When MnPtAs in F-43m (no spin) is calculated with PBEsol (remark: doubtful), the density of states within about 0.4 eV of the Fermi level is 2.342 states/eV per atom.
We ran PBE+D3(BJ) on TaPtS4 in C2/m and found that its mean distance from the S site to its 3 nearest neighbours is 2.444 Å.
Experimentally, MgSe (zincblende, F-43m) has a band gap of 4.0 eV. We ran PBEsol on rock-salt magnesium selenide and found that its computed band gap is 1.76 eV.
When D022 TiAl3 in I4/mmm is calculated with PBE, the density of states within about 0.2 eV of the Fermi level is 0.443 states/eV per atom, the mean Fermi velocity is 4.574 10⁵ m/s, the Drude plasma energy (mean over directions) is 4.224 eV, the Drude plasma energy (in the basal plane) is 4.333 eV, the Drude plasma energy (along c) is 3.998 eV and the resistivity times mean free path, ρλ (mean over directions) is 14.40 10⁻¹⁶ Ω m².
When a two-dimensional structure of Ge2PBr (strained +1% along both in-plane axes) is calculated with PET-OMAD-S (machine-learned potential), the energy relative to the unstrained cell is 1.067 meV/atom and the mean in-plane stress, positive in tension is 0.789 N/m.
We ran LDA on Ga3Al2P4As in Cm (uniaxially strained by +1% along [001]) and found that its hole mass (harmonic mean over directions) is 0.237 m_e.
We ran rev-vdW-DF2 on TiGeO4 in P21/c (-4.5% uniaxial strain along [100]) and found that its energy relative to the unstrained cell is 13.15 meV/atom and its uniaxial stress, positive in tension is -8.937 GPa.
When Ge2BiGaS5 in P3m1 is calculated with HSE03, the computed smallest direct gap is 0.813 eV.
When zinc-blende InSb in F-43m (-1.5% biaxial strain in the (001) plane) is calculated with LDA, the energy relative to the unstrained cell is 2.988 meV/atom and the mean in-plane stress, positive in tension is -0.967 GPa.
Experimentally, NiF2 (P42/mnm) has a band gap of 9.0 eV. When rutile nickel difluoride in P42/mnm is calculated with LDA (remark: doubtful), the computed band gap is 0.00 eV.
In the lab, BaMnSb2 (I4/mmm) at ambient pressure shows a volume of 31.22 Å³/atom (diffraction). When BaMnSb2 in I4/mmm (at 8 GPa) is calculated with PET-OMat-S (machine-learned potential), the volume is 25.3 Å³/atom.
When MgSiN2 in P3m1 (on the lattice of MgGeN2) is calculated with PBEsol, the mean electron mass is 0.23 m_e.
We ran PBE on Be3MgO4 in I-42m ((100) in-plane biaxial strain of -1%) and found that its volume is 8.1 Å³/atom.
When In3ScN4 in Pm is calculated with PBEsol, the energy of formation is -0.42 eV/atom.
In the lab, unstrained SrRuO3 (Pnma) shows a saturation moment per atom of 0.32 μB. We ran PBEsol on SrRuO3 in Imma (+1.5% shear strain between [010] and [100]) and found that its net moment is 0.35 μB/atom.
We ran PET-OMat-S (machine-learned potential) on La4FeCuO8 in Cmmm and found that its volume is 14.8 Å³/atom.
We ran rev-vdW-DF2 on SnZrWSe6 in P3m1 (4 GPa) and found that its computed band gap is 0.00 eV.
We ran GLLB-SC on MgZnSe2 in P63mc (+3.6% biaxial strain in the (0001) plane) and found that its computed smallest direct gap is 2.479 eV.
When InScN2 in P3m1 (+1% uniaxial strain along [1-100]) is calculated with PBEsol, the mean electron mass is 0.20 m_e.
When GaAuSb in P4/nmm is calculated with LDA, the volume is 22.7 Å³/atom.
When Hf2GeSiO8 in Cmm2 (+1.8% shear deformation between [001] and [100]) is calculated with r2SCAN, the mean electron mass is 0.76 m_e.
We ran PBE on GaAl4As5 in I-4 and found that its energy of formation is -0.46 eV/atom.
We ran SevenNet-0 (machine-learned potential) on Ag2Cl3 in R-3c and found that its volume is 23.7 Å³/atom.
We ran PBEsol on Li2MnF4 in Cmmm ((001) in-plane biaxial strain of -1%) and found that its volume is 11.1 Å³/atom.